| crystal | space group | system | theory | remark | result | observed |
|---|---|---|---|---|---|---|
| tetragonal arsenic(V) fluoride (AsF5) | #87 | +1% biaxial strain in the (001) plane, other dimensions held | rev-vdW-DF2 | - | distance from fluorine to the furthest atom in its first coordination sphere 1.938 Å | - |
| rock-salt CaSe | Fm-3m | -1.2% uniaxial strain along [111] | TASK | - | calculated minimum direct band gap 4.261 eV | unstrained CaSe (Fm-3m): smallest direct gap = 4.9 eV |
| Ru2Cu3 | R-3m | -1.5% biaxial strain in the (0001) plane | DFT-PBEsol | - | perpendicular strain ε⊥ along the (0001) normal 1.054 % | - |
| rhombohedral dimolybdenum nitride (Mo2N) | #166 | - | rev-vdW-DF2 | - | density of states within about 0.2 eV of the Fermi energy 0.581 states/eV per atom; average Fermi velocity 4.023 10⁵ m/s | - |
| tetragonal zinc monoselenide (ZnSe) | #129 | -1.5% biaxial strain in the (001) plane | revPBE+D3(BJ) | - | energy relative to the unstrained structure 1.925 meV per atom; mean in-plane stress σ∥ (positive = tensile) -1.032 GPa | - |
| TiNbGe2Si2 | C2 | - | SevenNet-l3i5 (machine-learned potential) | - | lowest ω_opt(Γ) (< 0 if imaginary) 122.9 1/cm | - |
| PrRu3C2 | P6/mmm | - | DFT (LDA) | - | spin polarization P close to the Fermi level 83.11 %; maximum atom-resolved spin moment 1.813 Bohr magnetons | - |
| monoclinic WMoZn6N8 | #6 | +1.5% biaxial strain in the (010) plane | MACE-MPA-0 (machine-learned potential) | - | energy relative to the unstrained structure 3.932 meV per atom; mean in-plane stress σ∥ (positive = tensile) 3.303 GPa | - |
| tetragonal Mg2KRbF6 | #123 | - | DFT-PBE | - | V/N 14.0 Å³ per atom | - |
| orthorhombic MoIrO5 | #38 | +1.6% biaxial strain in the (001) plane, other dimensions held | DFT-PBE | doubtful | density of states within about 0.2 eV of the Fermi energy 0.295 states/eV per atom | - |
| rhombohedral PrCd3 | #166 | -1% biaxial strain in the (0001) plane | DFT-PBE | - | V/N 24.7 Å³ per atom | - |
| rhombohedral AgBiSe2 | R-3m | +1.6% biaxial strain in the (10-10) plane | DFT-PBE | - | V/N 25.6 Å³ per atom | unstrained AgBiSe2 (R-3m): volume = 24.77 Å³/atom (diffraction) |
| tetragonal CdAu2GeSe4 | #121 | - | DFT-PBE | - | formation energy from the elements -0.20 eV atom⁻¹ | - |
| Ga4TeSe2S | Cm | - | GW (G₀W₀@PBE) | - | calculated minimum direct band gap 1.275 eV | - |
| orthorhombic InBPSb | #25 | - | PET-OMAD-S (machine-learned potential) | - | lowest ω_opt(Γ) (< 0 if imaginary) 46.64 1/cm | - |
| lead-tin yellow type I (Pb2SnO4) | #135 | at 6 GPa | SevenNet-l3i5 (machine-learned potential) | - | V/N 16.5 Å³ per atom | - |
| KBiZr2O6 | Pmm2 | at 2.5 GPa | HSE06@PBE | - | calculated minimum direct band gap 4.893 eV | - |
| ZrTi2NbSi8 | Amm2 | - | DFT (LDA) | - | density of states within about 0.4 eV of the Fermi energy 0.344 states/eV per atom | - |
| monoclinic Ta2ZrCaO8 | #5 | -1.5% biaxial strain in the (100) plane, other dimensions held | DFT-PBEsol | - | calculated electronic band gap 3.58 eV | - |
| SnSeTe | P63mc | - | DFT (LDA) | - | density of states within about 0.2 eV of the Fermi energy 0.567 states/eV per atom | - |
| orthorhombic lithium orthophosphate (Li3PO4) | #62 | -2% biaxial strain in the (001) plane | DFT-PBEsol | - | distance from oxygen to the furthest atom in its first coordination sphere 1.553 Å; perpendicular strain ε⊥ along the (001) normal 1.508 % | - |
| trigonal Lu2YLaO6 | #164 | - | DFT-PBE | - | calculated minimum direct band gap 3.173 eV | - |
| orthorhombic Zr2O3S | #25 | - | SevenNet-0+D3(BJ) (machine-learned potential) | doubtful: it relaxed to a cell whose proportions differ from the given one's by over 8% | K0 68 GPa | - |
| tetragonal Al2CuIr | #99 | - | DFT-r2SCAN | - | density of states within about 0.2 eV of the Fermi energy 0.384 states/eV per atom; average Fermi velocity 4.403 10⁵ m/s | - |
| rhombohedral NiCoW4 | #166 | - | EAM (force field) | doubtful: it relaxed to a cell whose proportions differ from the given one's by over 8%; without LO-TO splitting | maximum zone-center phonon frequency (no LO-TO splitting) 261 1/cm | - |
| orthorhombic Al4NiRh2Ir | #25 | - | DFT-PBE | - | density of states within about 0.2 eV of the Fermi energy 0.416 states/eV per atom | - |
| tetragonal AlZr2 | #140 | +1% biaxial strain in the (001) plane | DFT-PBEsol | - | V/N 20.5 Å³ per atom | - |
| hexagonal Ta4C3Si | #194 | - | DFT-r2SCAN | - | V/N 12.4 Å³ per atom | - |
| trigonal YLa5O9 | #156 | -1.2% biaxial strain in the (0001) plane | PW91 | - | calculated electronic band gap 3.78 eV | - |
| tungsten(IV) telluride (WTe2) | - | two-dimensional structure, +2% biaxial strain in its plane | DFT-PBE | without LO-TO splitting | maximum zone-center phonon frequency (no LO-TO splitting) 236 1/cm | - |
| GaScCl6 | R3 | - | revPBE | - | calculated minimum direct band gap 3.363 eV | - |
| covellite copper(II) sulphide | #194 | +3.6% uniaxial strain along [0001] | DFT-PBE | - | cell length a 3.794 Å; c-axis lattice parameter 17.09 Å; density 4.471 g/cm^3; average nearest-neighbor distance 2.214 Å; min. S–1NN distance 2.132 Å; distance from sulfur to the furthest atom in its first coordination sphere 2.438 Å | unstrained CuS (P63/mmc): density = 4.6 g/cm³ (288 to 298 K); unstrained CuS (covellite, P63/mmc): a = 3.79 Å |